{"compound": "tetragonal Cu₂Co", "space_group": "I4/mmm", "system": "(001)-oriented surface, 5.5 Å thick film", "method": "PBE", "WF [eV]": 4.58}
{"compound": "hexagonal SnCu₃", "space_group": "P6₃/mmc", "system": "(0001)-oriented surface, 8.6 Å thick film", "method": "PBE+D3", "theoretical band gap [eV]": 0.00, "observed": "bulk SnCu3 (phase not stated): band gap 0 eV (a metal, no gap)"}
{"compound": "cubic Mg₃P₂", "space_group": "Pn-3m", "method": "r2SCAN", "unit cell dimension a [angstrom]": 5.982, "theoretical density [g cm⁻³]": 2.093, "mean nearest-neighbour distance [angstrom]": 2.590, "minimum distance between any two atoms [angstrom]": 2.590, "observed": "a = 5.92 Å (diffraction); Mg3P2 (cubic, anti-Mn2O3 type, Ia-3): density 2.06 g/cm³"}
{"compound": "α-NaAlO2", "space_group": "R-3m", "system": "under +1.2% of biaxial strain in the (0001) plane (on the ordered crystal's own axes)", "method": "PBE", "unit cell dimension a [angstrom]": 2.935, "lattice parameter c [angstrom]": 16.07, "observed": "NaAlO2 (α-NaFeO2 type, R-3m): a = 2.868, c = 15.88 Å (high-pressure form, synthesised at 110 kbar and 900 C)"}
{"compound": "LuInAsCl", "system": "neutral In-on-Lu antisite in a sheet, 36-atom cell", "method": "WC", "remark": "doubtful", "ionization potential (IP) [eV]": 5.04}
{"compound": "monoclinic ordered GeSe₀.₅Te₀.₅", "space_group": "P2₁/m", "system": "nanosheet, N = 2 layers", "method": "rev-vdW-DF2", "remark": "doubtful: the cells may differ in a second way, such as a distortion that only some of them made, so their differences needn't come from the stated change", "E_vac − E_CBM [eV]": 4.04}
{"compound": "rhombohedral Sb₂SSeTe", "space_group": "R3m", "system": "nanosheet, N = 2 layers", "method": "LDA", "remark": "doubtful", "E_vac − E_CBM [eV]": 4.88}
{"compound": "CuSr₂O₄", "system": "film, in (001) orientation,, approximately 12 Å thick, indexed in the ordered unit cell, with Ca on the outermost Sr sites", "method": "PBEsol", "remark": "doubtful", "D(E) averaged from about 0.2 eV below to about 0.2 eV above E_F [states/eV per atom]": 0.701}
{"compound": "C40 NbSi₂", "system": "(0001)-oriented surface, 6.6 Å thick film", "method": "vdW-DF-C09", "remark": "doubtful: it includes the strain energy of another functional's geometry", "specific surface energy [J m⁻²]": 2.72}
{"compound": "rhombohedral ZnK₄P₂", "space_group": "R-3m", "system": "(11-20)-oriented surface, 5.7 Å thick film", "method": "LAK", "remark": "doubtful: it includes the strain energy of another functional's geometry", "specific surface energy [J m⁻²]": 0.29}
{"compound": "ReO3-type WO₃", "system": "neutral W vacancy, supercell of 32 atoms, under oxygen-rich conditions", "method": "PBEsol", "remark": "doubtful", "E_form [eV]": 9.82}
{"compound": "Ga4Al12SiN15", "space_group": "R3m", "method": "PBE+D3(BJ)", "largest on-site spin moment [μ_B]": 0.362}